Eu$_{2}$AlSi [C2/c, #15] was studied in PBE+U, where its maximum spin magnetic moment on a single atom equals 6.740 Bohr magnetons.
Within LDA, rhombohedral FeF$_{3}$ (remark: doubtful: it relaxed to a cell whose proportions differ from the given one's by over 8%) is found to have a maximum spin magnetic moment on a single atom of 4.111 Bohr magnetons. Experimentally, it has an ordered moment of 4.45 μB (rhombohedral, for Fe, neutron diffraction).
Fe3O2F4 [Pmn21] was studied in GGA-PBE (remark: not the ground state), where its maximum spin magnetic moment on a single atom equals 3.993 Bohr magnetons.
NaLiFe$_{2}$F$_{6}$ [Amm2, #38] (-2% uniaxial deformation along [001]) was studied in LDA, where its maximum spin magnetic moment on a single atom equals 3.637 Bohr magnetons.
CoZnO$_{2}$ [P3m1, #156] (-2.4% (0001) biaxial strain) was studied in GGA-PBEsol, where its maximum spin magnetic moment on a single atom equals 2.496 Bohr magnetons, its E$_{strained}$ − E$_{unstrained}$ equals 7.587 meV per atom and its mean in-plane normal stress in the tension-positive convention equals -4.008 GPa.
Within PBE+U, BaSb$_{2}$Co$_{2}$O$_{7}$ [C2, #5] is found to have a maximum spin magnetic moment on a single atom of 2.930 Bohr magnetons.
FeNi$_{2}$Sn$_{7}$ [Fmm2, #42] was studied in GGA-PBE, where its maximum spin magnetic moment on a single atom equals 1.150 Bohr magnetons.
V$_{2}$TaNbO$_{8}$ [Imm2, #44] (antiferromagnetic order between adjacent (001) planes) was studied in GGA-PBEsol, where its maximum spin magnetic moment on a single atom equals 1.493 Bohr magnetons and its total energy referenced to the ferromagnetically initialised calculation equals 122.3 meV per V atom.
Within GGA-PBE, CoCr$_{2}$O$_{4}$ [F$\bar{4}$3m, #216] (-1.5% (111) biaxial strain) is found to have a maximum spin magnetic moment on a single atom of 2.820 Bohr magnetons, an E$_{strained}$ − E$_{unstrained}$ of 5.027 meV per atom and a mean in-plane normal stress in the tension-positive convention of -4.885 GPa.
Within GGA-PBEsol, Ba2ZrMoO6 [Fm-3m] (-3.6% uniaxial strain along [111], other dimensions held) (remark: doubtful) is found to have a maximum spin magnetic moment on a single atom of 0.336 Bohr magnetons and an E$_{strained}$ − E$_{unstrained}$ of 17.59 meV per atom.
Bi$_{2}$CrO$_{5}$ [Cmc2$_{1}$, #36] was studied in PBE+U, where its maximum spin magnetic moment on a single atom equals 2.070 Bohr magnetons.
Eu$_{2}$PtCu$_{2}$Si$_{5}$ [Ibam, #72] was studied in PBE+U, where its maximum spin magnetic moment on a single atom equals 6.680 Bohr magnetons.
KSrVO$_{4}$ [P2$_{1}$2$_{1}$2$_{1}$, #19] was studied in PBE+U, where its maximum spin magnetic moment on a single atom equals 0.000 Bohr magnetons.
LiFeSiO$_{4}$ [Pnma, #62] was studied in PBE+U, where its maximum spin magnetic moment on a single atom equals 4.330 Bohr magnetons.
Within PBE+U, Ca$_{3}$Mn$_{4}$BiO$_{12}$ [Pm, #6] is found to have a maximum spin magnetic moment on a single atom of 3.480 Bohr magnetons.
Within r²SCAN, BaLaCo2O6 [P4/mmm] (spins ferromagnetic) (remark: doubtful) is found to have a maximum spin magnetic moment on a single atom of 2.015 Bohr magnetons.
Within r²SCAN+rVV10, Cr2OSBr2 [Pmm2] is found to have a maximum spin magnetic moment on a single atom of 3.083 Bohr magnetons.
Na2MnSi2O6 [Fdd2] was studied in PBE+U, where its maximum spin magnetic moment on a single atom equals 4.580 Bohr magnetons.
CoCdIn$_{4}$ [I4/mcm, #140] was studied in GGA-PBE, where its maximum spin magnetic moment on a single atom equals 0.000 Bohr magnetons.
Within HSE06, La2TiFeO6 [P4/mmm] is found to have a maximum spin magnetic moment on a single atom of 1.565 Bohr magnetons.
CsCrP$_{2}$Se$_{7}$ [C2, #5] (0.5 GPa) was studied in HSEsol, where its maximum spin magnetic moment on a single atom equals 3.089 Bohr magnetons.
Within GGA-PBEsol, Ca$_{3}$VSe$_{4}$ [Pm$\bar{3}$m, #221] (remark: doubtful) is found to have a maximum spin magnetic moment on a single atom of 2.620 Bohr magnetons.
Within PBEsol+U, a two-dimensional (2D) nanosheet of CrGaS$_{2}$I$_{2}$ is found to have a maximum spin magnetic moment on a single atom of 3.299 Bohr magnetons.
A sheet of V2Cl3Br3 was studied in PBEsol+U, where its maximum spin magnetic moment on a single atom equals 1.997 Bohr magnetons.
Within GGA-PBEsol, V$_{2}$GeO$_{4}$F$_{2}$ [Pnma, #62] is found to have a maximum spin magnetic moment on a single atom of 1.457 Bohr magnetons.
Within PBE+U, EuNi$_{9}$Sn$_{2}$ [P4/mbm, #127] is found to have a maximum spin magnetic moment on a single atom of 6.670 Bohr magnetons.
Within r²SCAN, NaMnTlO$_{3}$ [Fddd, #70] is found to have a maximum spin magnetic moment on a single atom of 4.440 Bohr magnetons.
ScFe$_{2}$O$_{4}$ [I4$_{1}$/a, #88] was studied in PBE+U, where its maximum spin magnetic moment on a single atom equals 3.910 Bohr magnetons.
Within PBE+U, NaFeS$_{2}$O$_{8}$ [P$\bar{3}$m1, #164] is found to have a maximum spin magnetic moment on a single atom of 4.360 Bohr magnetons.
GeCr$_{2}$O$_{4}$ [Fd$\bar{3}$m, #227] was studied in r²SCAN (remark: not the ground state), where its maximum spin magnetic moment on a single atom equals 2.501 Bohr magnetons.
Within GGA-PBEsol, Mn$_{3}$Sn [P6$_{3}$/mmc, #194] (+1% (0001) biaxial strain) is found to have a maximum spin magnetic moment on a single atom of 1.667 Bohr magnetons, an E$_{strained}$ − E$_{unstrained}$ of 2.713 meV per atom and a mean in-plane normal stress in the tension-positive convention of 3.325 GPa. Experimentally, unstrained Mn3Sn (P63/mmc) has an ordered moment of 3 μB (for Mn, by neutron diffraction).
Ca$_{2}$NiWO$_{6}$ [P2$_{1}$/c, #14] was studied in PBE+U, where its maximum spin magnetic moment on a single atom equals 1.800 Bohr magnetons. As measured, Ca2NiWO6 (P21/c) has an ordered moment of 1.94 μB (for Ni, at 10 K, by neutron diffraction, on a powder).